{"compound": "BaNb2O6", "space_group": "No. 147", "method": "HSE", "enthalpy of formation [eV per atom]": -2.97}
{"compound": "CaBAsO5 (001)", "space_group": "No. 15", "method": "r²SCAN", "surface energy σ [J/m^2]": 0.60}
{"compound": "Fe3Co", "space_group": "No. 131", "method": "r²SCAN", "magnetic moment [μB per atom]": 2.46, "measured": "Fe0.75Co0.25 (alloy, Im-3m): saturation moment per atom = 2.45 μB (magnetization)"}
{"compound": "HgTe2", "space_group": "No. 154", "method": "HSEsol", "theoretical direct gap Eg^dir [eV]": 1.44, "D_calc [g/cm^3]": 8.05, "signed distance to the hull of all other phases (positive above) [meV atom⁻¹]": 70}
{"compound": "Li8PbHg4Sn3Te16", "space_group": "No. 6", "method": "r²SCAN+rVV10", "enthalpy of formation [eV per atom]": -0.53}
{"compound": "K2H6C3(HCO3)2", "space_group": "No. 15", "method": "HSE", "theoretical direct gap Eg^dir [eV]": 6.91}
{"compound": "ScZr3Si5Sb", "space_group": "No. 63", "method": "r²SCAN", "volume [Å3/atom]": 18.2}
{"compound": "Mg9W12(OH)2S24Br16", "space_group": "C2", "method": "HSE", "theoretical bandgap energy [eV]": 2.06}
{"compound": "LaN (210)", "space_group": "No. 129", "method": "r²SCAN+rVV10", "surface energy σ [J/m^2]": 1.08}
{"compound": "Dy2CF2", "space_group": "R-3m", "method": "HSE", "remark": "4f levels left out", "theoretical bandgap energy [eV]": 1.66}
{"compound": "Sc4Al2O9", "space_group": "No. 14", "method": "GGA-PBEsol", "volume [Å3/atom]": 11.4}
{"compound": "NaInO2", "space_group": "No. 166", "method": "DD-r²SCANH with spin-orbit coupling", "smallest vertical gap relative to the band gap Eg, both from DD-r2SCANH [eV]": 0.09}
{"compound": "PdGe2", "space_group": "Cmce", "method": "GGA-PBEsol", "elastic shear modulus [GPa]": 37, "Young's modulus (Y) [GPa]": 100}
{"compound": "Ba2WRe2O12", "space_group": "No. 2", "method": "r²SCAN", "average surface energy of the equilibrium crystal shape [J/m^2]": 0.23, "fractional area of the dominant set of symmetry-equivalent faces on the Wulff polyhedron [%]": 52, "flatness of the Wulff construction": 2.16, "elongation ratio of the Wulff shape": 1.06, "sphericity (Wulff construction)": 0.79, "formation energy E_f of 5 nm NPs [eV per atom]": -2.376}
{"compound": "half-Heusler PrNiBi", "method": "HSE", "remark": "4f levels left out", "theoretical bandgap energy [eV]": 0.42}
{"compound": "GeSCl2", "space_group": "No. 33", "method": "HSE", "volume [Å3/atom]": 36.2}